DFT results

## VHg [#221]
PBEsol+DMFT results
remark: not the ground state
computed bandgap: 0.00 eV

## Mg3LaY2Ag3 [#38]
HSE results
computed bandgap: 0.00 eV

## cubic SrSi2
r²SCAN results
computed bandgap: 0.00 eV
experimental value: band gap 0.04 eV (polycrystal, electrical transport)

## Nb6MnMg [#200]
HSE results
computed bandgap: 0.00 eV

## Ti8Ni3Ag [#123]
HSE12s results
computed bandgap: 0.00 eV

## ZrPt2S2Se4 [#164]
rev-vdW-DF2 results
computed bandgap: 0.00 eV

## Fe3IrN [#221]
HSE results
computed bandgap: 0.00 eV

## C7H3IN4 [P21], at 1.5 GPa
HSE06+D3(BJ) results
computed bandgap: 3.26 eV

## MnRh2Ga [#225], spin-parallel state
GGA-PBEsol results
computed bandgap: 0.00 eV

## Sc2TiAs3 [#139]
GGA-PBEsol results
computed bandgap: 0.00 eV

## CClN [#107]
revM06 results
computed bandgap: 8.56 eV

## Fe4CoNi15 [#123], P = 3 GPa
HSE results
computed bandgap: 0.00 eV

## MgNb2S4 [#44], P = 4 GPa
HSE results
computed bandgap: 0.65 eV

## Mg3TaS4 [#65]
r2SCAN-L results
computed bandgap: 0.00 eV

## C11H8BrN3O [#2], P = 1 GPa
r2SCAN+D3(BJ) results
computed bandgap: 2.27 eV

## PtN2O2 [#166]
HSE06+D3(BJ) results
computed bandgap: 3.29 eV

## CsTiI3 [P63/mmc], -1% biaxial strain in the (10-10) plane
MS-PBEl results
computed bandgap: 0.00 eV

## YInCl6 [#12]
HSE06+D3(BJ) results
computed bandgap: 5.15 eV

## Pb3ZnS4 [P4/mmm], on the lattice of Pb3CdS4
HSE results
computed bandgap: 0.92 eV

## Zr5Ti3Co2Ag6 [#107]
GGA-PBEsol results
computed bandgap: 0.00 eV

## Li5HF4 [#166], (0001)-plane biaxial strain: +3%
HSE results
computed bandgap: 6.44 eV

## O1-NiO2
LAK results
computed bandgap: 1.65 eV

## ZnAlSbS [#160]
HSEsol results
computed bandgap: 0.53 eV

## STe2 [#42]
DFT-LDA results
computed bandgap: 0.00 eV